Computed values

PET-OMat-S (machine-learned potential) gives In4SnC2Se in P-6m2 an atomic volume of 19.8 Å3/atom. r2SCAN+D3(BJ) gives C6H8O2 in C2/c (at 2 GPa) an atomic volume of 7.8 Å3/atom. Experiment gives C6H8O2 (C2/c) at ambient pressure a volume of 9.31 Å³/atom (150 K, diffraction). HSE gives W8Re in I4/mmm (on the lattice of Nb8Re) a N(E) within ~0.2 eV of E_F of 0.461 states/eV per atom. SevenNet-l3i5+D3(BJ) (machine-learned potential) predicts that beta-InSe in P63/mmc (-2% biaxial strain in the (0001) plane) has a total energy per atom referenced to zero strain of 6.407 meV atom⁻¹ and a mean in-plane stress σ_∥ (positive = tensile) of -1.777 GPa. HSE predicts that ScCr2AlO6 in R3 (+1.6% axial strain along [0001] at fixed cross-section) has a calculated energy band gap of 4.39 eV. PET-OMAD-S (machine-learned potential) predicts that CdSn3S4 in R-3m has a compression modulus of 63 GPa. PET-OMAD-S (machine-learned potential) gives Y2Cu4As5 in I4/mmm a modulus of rigidity (Hill average) of 43.89 GPa, a Hill-averaged Young's modulus of 114.1 GPa, an elastic constant C11 of 160.1 GPa, an elastic constant C12 of 58.16 GPa, an elastic constant C13 of 73.97 GPa and an elastic constant C33 of 126.1 GPa. GGA-PBEsol gives zinc polonide in P63mc (biaxially strained by +2% in the (0001) plane) an atomic volume of 31.9 Å3/atom. Experimentally, unstrained ZnPo (F-43m) has a volume of 31.39 Å³/atom (diffraction). MS0 predicts that Cs2LiVI6 in P-3m1 (uniaxial strain ε = +1% along [0001]) has a N(E) within ~0.2 eV of E_F of 0.509 states/eV per atom, a spin polarisation in the vicinity of the Fermi level of 99.96 % and a maximum local spin moment of 2.027 μ_B. GGA-PBEsol gives Mo2Co5Rh in Amm2 an a-axis lattice constant of 4.083 Å, a b lattice parameter of 5.150 Å, a c-axis lattice parameter of 8.828 Å, a ρ_calc of 10.55 g/cm^3, a mean NN distance of 2.486 Å and a shortest bond length from Mo to its first coordination sphere of 2.465 Å. PBEsol+SOC gives UAu2Si2 in P4/nmm (remark: not the ground state) a calculated energy band gap of 0.00 eV. As measured, UAu2Si2 (I4/mmm) has a band gap of 0 eV (a metal, no gap). rev-vdW-DF2 gives TiPt3S8 in P-3m1 a formation energy of -0.72 eV per atom. LDA predicts that B1 yttrium monosulfide has a N(E) within ~0.2 eV of E_F of 0.428 states/eV per atom and an average v_F of 9.172 10⁵ m/s. r2SCAN+D3(BJ) gives orthorhombic molybdenum hexafluoride (uniaxial strain ε = +1.5% along [001]) (remark: doubtful: the pseudopotential, basis or grid may have caused an error) an a-axis lattice constant of 9.166 Å, a b lattice parameter of 8.383 Å, a c-axis lattice parameter of 4.948 Å and a ρ_calc of 3.668 g/cm^3. In the lab, MoF6 (Pnma) shows a = 9.559, b = 8.668, c = 5.015 Å (diffraction, on the paper's own axes). In the lab, unstrained MoF6 (orthorhombic, Pnma) shows a density of 3.519 g/cm³ (77.16 K). r²SCAN gives CaLaLiIn in P4/nmm a N(E) within ~0.4 eV of E_F of 0.786 states/eV per atom and an E − E(F-43m ordering) of 38.35 meV atom⁻¹. WC gives vanadium monoxide in R-3m (C2/m starting geometry) a calculated energy band gap of 0.00 eV.